Compound  Symmetry  Case  Theory  Remark  Result  measured
lanarkite-type Pb₂MoO₅  -  +1% uniaxial strain along [100]  HSE06@PBE  -  theoretical energy band gap 3.87 eV  unstrained Pb2MoO5 (C2/m): band gap 4.25 eV (single crystal, optical absorption edge)
TaW4  C2/m  +1.2% biaxial strain in the (001) plane  GGA-PBEsol  -  cell parameter a 13.24 Å; unit-cell edge length b 4.539 Å; lattice parameter c 2.727 Å; density ρ 18.76 g/cc; mean nearest-neighbor separation 2.727 Å; shortest Ta–X distance (X in the first shell) 2.727 Å  -
Ti₂HfCN₂  P3m1  -  MACE-MPA-0 (machine-learned potential)  without LO-TO splitting  highest optical phonon frequency at Γ 582 1/cm  -
BiP  R3m  -  GGA-PBEsol  -  density ρ 8.058 g/cc; mean nearest-neighbor separation 2.746 Å; cell parameter a 4.064 Å; lattice parameter c 10.37 Å; mean bond length between the P site and its 6 nearest neighbours 2.924 Å  -
Fe₂IrPd  P4/mmm  +0.8% biaxial strain in the (001) plane  RPBE  doubtful: the average over energy may be far from the value at the Fermi level itself, and can even change the other way  near-Fermi-level density of states (DOS, window half-width ≈ 0.4 eV) 0.751 states/eV per atom  -
ordered Cd₀.₅Hg₀.₅S₀.₅Te₀.₅  P2  +3% biaxial strain in the (100) plane, other dimensions held  GGA-PBE  -  theoretical E_g (direct) 0.468 eV  -
TaWS₂Se₂  P3m1  -1.2% uniaxial strain along [1-100]  PBE+D3(BJ)  -  average volume per atom 19.2 Å³ per atom  -
Sn₂GeSe₆  P3̄1m  -  DFT-LDA  -  B_0 38 GPa  -
rock-salt TiN  -  +2% biaxial strain in the (001) plane, other dimensions held  MEAM (force field)  without LO-TO splitting  highest optical phonon frequency at Γ 501 1/cm  -
cubic perovskite RbPbCl₃  -  at 2 GPa  GLLB-SC  -  hole effective mass (harmonic mean over directions) 0.188 m₀  -
bcc Fe  Im-3m  -  SCAN  -  θ_D^el 258.7 K  Debye temperature 472 K (single crystal, from elastic constants, from low-temperature single-crystal elastic constants)
InAlNSb  Pmm2  -  GGA-PBE  -  average volume per atom 21.2 Å³ per atom  -